Calculated properties

We ran r2SCAN+D3(BJ) on triclinic C₄H₅N₃O₂ (space group P1) (uniaxially strained by +3% along [100], zero transverse strain) and found that its mh* (harmonic average over directions) is 1.638 m0, its strain energy is 0.413 meV per atom and its σ_uniaxial (tensile > 0) is 0.450 GPa. As measured, CsPbBr3 (Pnma) has a hole mass of 0.24 m_e (single crystal, angle-resolved photoelectron spectroscopy). We ran r2SCAN+rVV10 on orthorhombic CsPbBr3 (space group Pnma) and found that its mh* (harmonic average over directions) is 1.550 m0.